{"formula": "chalcopyrite silver aluminum telluride", "xc": "a photovoltaic cell's simulation (drift-diffusion, with HSE06's gap and AMSET on r²SCAN's bands)", "power conversion efficiency under 520 nm laser illumination [%]": 53.2, "fill factor under 520 nm laser illumination [%]": 85, "short-circuit current per unit incident power under 520 nm laser illumination [mA/W]": 415, "open-circuit photovoltage under laser excitation at 520 nm [V]": 1.50}
{"formula": "CdAlSbS", "sg": "R3m, No. 160", "xc": "r²SCAN+rVV10", "incompressibility [GPa]": 57}
{"formula": "CdZnSeS", "sg": "R3m, No. 160", "xc": "r²SCAN+rVV10", "formation energy [eV atom⁻¹]": -0.81}
{"formula": "SnVO4", "sg": "I41md, No. 109", "case": "temperature: 1200", "xc": "PET-OMat corrected by r²SCAN, by classical dynamics", "mean CLTE, 300 K to 1200 K (MD, DFT-corrected potential) [10⁻⁶/K]": 9.4}
{"formula": "SrLaMnSbO6", "sg": "Pc, No. 7", "xc": "r²SCAN", "site magnetic moment (max.) [μ_B]": 4.14, "magnetic polarization J [T]": 0.00, "energy by which FM order is favored over the best competing order [meV per magnetic atom]": -24}
{"formula": "Nb3S2", "sg": "I4/mmm", "xc": "PBEsol+DMFT at 600 K with a fixed double counting, paramagnetic", "DMFT-calculated electronic gap of the paramagnet [eV]": 0.0, "DMFT mass enhancement": 1.09, "γ per formula unit (DMFT) [mJ/(mol K²)]": 4.6, "instantaneous local moment from dynamical mean-field theory [μ_B]": 1.693, "DMFT persistent local moment [μ_B]": 0.08}
{"formula": "Sc5Al", "sg": "Cmmm, No. 65", "xc": "r²SCAN", "formation energy [eV atom⁻¹]": -0.14}
{"formula": "Ge3As2P", "sg": "C2/m, No. 12", "xc": "r²SCAN+rVV10", "incompressibility [GPa]": 35}
{"formula": "Cs2AgF4", "sg": "Cmce", "xc": "r²SCAN", "magnetic moment per atom [μ_B/atom]": 0.14, "experiment": "saturation moment per atom = 0.1286 μB (saturation magnetization)"}
{"formula": "MgAl2Te2S2", "sg": "R-3m, No. 166", "xc": "r²SCAN+rVV10", "calculated band gap E_g [eV]": 2.68}
{"formula": "Mn3GaC", "sg": "Pm-3m, No. 221", "xc": "r²SCAN", "formation energy [eV atom⁻¹]": -0.16}
{"formula": "AgNi3O2F6", "sg": "P-3m1, No. 164", "xc": "r²SCAN+U", "formation energy [eV atom⁻¹]": -1.55}
{"formula": "(010) Mn3Ga2Al2 surface", "sg": "Cmmm, No. 65", "xc": "r²SCAN", "WF [eV]": 4.53}
{"formula": "Co2Ga", "sg": "Cmcm, No. 63", "xc": "r²SCAN", "calculated band gap E_g [eV]": 0.00}
{"formula": "CaGe4O9", "sg": "C2, No. 5", "xc": "r²SCAN", "volume [Å³ per atom]": 13.8}
{"formula": "Cd2Sn2AsP3", "sg": "C2", "xc": "r²SCAN", "volume [Å³ per atom]": 26.2}
{"formula": "Co9Ge4B2", "sg": "I-42m", "xc": "r²SCAN", "modulus of rigidity [GPa]": 94, "elastic modulus [GPa]": 245}
{"formula": "SrTe2", "sg": "Pa-3, No. 205", "xc": "G0W0 with the Bethe-Salpeter equation (from r²SCAN)", "calculated optical band gap (G0W0-BSE) [eV]": 2.36, "lowest G₀W₀-BSE excitation energy at Q = 0 [eV]": 2.40, "calculated electron–hole binding energy counted in the optical gap E_opt [eV]": 0.79}
{"formula": "(010) Mn5Fe surface", "sg": "Cmmm, No. 65", "xc": "r²SCAN", "specific surface energy [J m⁻²]": 1.84}
{"formula": "Rb2TeS4", "sg": "C2", "xc": "AFQMC on cohesion (with the RPA's size correction)", "AFQMC cohesive energy [eV atom⁻¹]": 2.92, "proportion of the cohesion energy arising from correlation effects [%]": 52}
{"formula": "Ni5InAs", "sg": "P4/mmm, No. 123", "xc": "r²SCAN", "modulus of rigidity [GPa]": 71, "elastic modulus [GPa]": 187}
{"formula": "chalcopyrite copper gallium sulfide", "xc": "r²SCAN", "formation energy [eV atom⁻¹]": -0.71}
{"formula": "CdAl4P4Se", "sg": "I-4", "xc": "r²SCAN", "incompressibility [GPa]": 78}
{"formula": "NbMoC", "sg": "Fdd2", "xc": "r²SCAN", "volume [Å³ per atom]": 13.1}
{"formula": "FeCo14Ga", "sg": "Cmmm, No. 65", "xc": "r²SCAN", "formation energy [eV atom⁻¹]": -0.05}
{"formula": "Sr3Ge4P6", "sg": "P21/m", "xc": "DD-r²SCANH with spin-orbit coupling", "calculated band gap E_g [eV]": 1.20}
{"formula": "LiNbO3-type manganese metastannate", "xc": "r²SCAN+U", "calculated band gap E_g [eV]": 1.19}
{"formula": "(111) MgTaOs2 surface", "sg": "Fm-3m, No. 225", "xc": "r²SCAN", "specific surface energy [J m⁻²]": 2.85}
{"formula": "SrYScTe4", "sg": "P2/m, No. 10", "xc": "r²SCAN+rVV10", "density [g/cm^3]": 5.08, "E_hull (compound itself excluded from the hull) [meV atom⁻¹]": 36, "cohesive energy per atom [eV atom⁻¹]": 4.60}
{"formula": "LiCaP", "sg": "Pnma", "case": "(013) surface", "xc": "r²SCAN", "specific surface energy [J m⁻²]": 0.94}
{"formula": "stibnite Sb2S3", "sg": "Pnma", "xc": "rev-vdW-DF2", "formation energy [eV atom⁻¹]": -0.32, "experiment": "formation enthalpy = -129.7 kJ/mol (powder, 298 K, direct synthesis calorimetry)"}
{"formula": "FePt5", "sg": "Cmmm", "case": "(131) surface", "xc": "r²SCAN+rVV10", "specific surface energy [J m⁻²]": 2.15}